When orthorhombic Ce3Pt4Ge2Si2 (No. 71) (at 3 gigapascals) is calculated with DFT (PBEsol), the volume is 18.6 Å³ per atom.
We ran HSE06 hybrid DFT on cubic K3AlF6 ((001) in-plane biaxial strain of -2%) and found that its volume is 15.5 Å³ per atom.
When tetragonal Ba2CaTcO6 (barium calcium technetium oxide) (No. 87) is calculated with DFT (PBEsol) (remark: doubtful: the cell's symmetry or starting geometry may have kept it from a lower structure), the volume is 14.3 Å³ per atom.
We ran DFT (PBEsol) on hexagonal Lu-Ni compound LuNi5 (No. 191) (+2% uniaxial strain parallel to [0001]) and found that its volume is 12.9 Å³ per atom. In experiments on unstrained LuNi5 (P6/mmm), the volume is 13.39 Å³/atom (diffraction).
We ran DFT (PBEsol) on Ba2CaRuSe6 (I4/m) and found that its volume is 26.6 Å³ per atom.
When trigonal Zr2SnS6 (zirconium tin sulfide) (No. 164) ((0001) in-plane biaxial strain of -2.4%) is calculated with r2SCAN+D3(BJ), the volume is 21.9 Å³ per atom.
We ran r2SCAN meta-GGA on hexagonal Mo-Ir compound MoIr2 (No. 191) and found that its volume is 14.9 Å³ per atom.
We ran DFT (PBEsol) on cubic W-Co compound WCo3 (No. 223) and found that its volume is 11.6 Å³ per atom. In the lab, WCo3 (P63/mmc) shows a volume of 11.69 Å³/atom (diffraction).
When cubic Ti7FeN2 (titanium iron nitride) (No. 225) is calculated with MACE-MPA-0 (machine-learned potential) (remark: not the ground state), the volume is 13.9 Å³ per atom.
When monoclinic LiFeBr2I2 (No. 5) ((001) in-plane biaxial strain of -0.75%) is calculated with r2SCAN meta-GGA, the volume is 35.9 Å³ per atom.
When monoclinic YHfFe2CGe2 (No. 8) (at 2.5 gigapascals) is calculated with DFT (PBEsol), the volume is 14.3 Å³ per atom.
When MgCd3SeTe3 (R3m) is calculated with PET-OMAD-S (machine-learned potential), the volume is 32.3 Å³ per atom.
When trigonal RuTi3Ni4Ge4 (ruthenium titanium nickel germanide) (No. 156) is calculated with PET-OMat-S (machine-learned potential), the volume is 13.8 Å³ per atom.
When FeRu2Ga (Fm-3m) (at 6 GPa) is calculated with SevenNet-0 (machine-learned potential), the volume is 13.1 Å³ per atom.
We ran HSE06 hybrid DFT on monoclinic Ba-Ag-Bi compound Ba3Ag2Bi4 (No. 12) and found that its volume is 35.9 Å³ per atom.
We ran PET-OMat-S (machine-learned potential) on rhombohedral LaTi2FeO6 (lanthanum titanium iron oxide) (No. 146) and found that its volume is 11.8 Å³ per atom.
We ran r2SCAN meta-GGA on rock-salt CdS and found that its volume is 20.3 Å³ per atom. As measured, CdS (F-43m) has a volume of 24.81 Å³/atom (diffraction).
When monoclinic Y4SnSbS2 (No. 10) is calculated with PET-OMAD-S (machine-learned potential), the volume is 24.4 Å³ per atom.
We ran rVV10 on rhombohedral BiInS3 (bismuth indium sulfide) (No. 160) and found that its volume is 24.9 Å³ per atom.
We ran EAM (force field) on Mo2Ag2CoAl3 (P4mm) and found that its volume is 16.3 Å³ per atom.
We ran r2SCAN meta-GGA on monoclinic Mg5ZnS2Te4 (No. 8) and found that its volume is 28.8 Å³ per atom.
When tetragonal Y-Co-Ag compound Y5CoAg4 (No. 123) is calculated with DFT (PBEsol), the volume is 22.0 Å³ per atom.
We ran r2SCAN meta-GGA on trigonal Y-Pt-Pb-Ga compound Y2Pt4PbGa (No. 162) and found that its volume is 19.9 Å³ per atom.
We ran r2SCAN meta-GGA on CaIn2 (P63/mmc) (+4.5% biaxial strain in the (11-20) plane) and found that its volume is 28.9 Å³ per atom.